Simulation summary

Crystal & Functional & Highest vibration at Γ, without the longitudinal shift, in HSE06 [cm⁻¹] & Strength of the strongest infrared line in HSE06 [km/mol per formula unit] & Strength per volume of all the infrared lines in HSE06 [km/mol per Å³] & Share of the strongest infrared line in the strength of all, in HSE06 [%] & Frequency of the strongest infrared line in HSE06 [cm⁻¹] & lab value \\
\hline
rock salt NiO & HSE06 & 382 & 1120 & 61.56 & 100 & 382 & highest zone-centre phonon 399 cm⁻¹ (at room temperature, by infrared reflectivity, on a single crystal) \\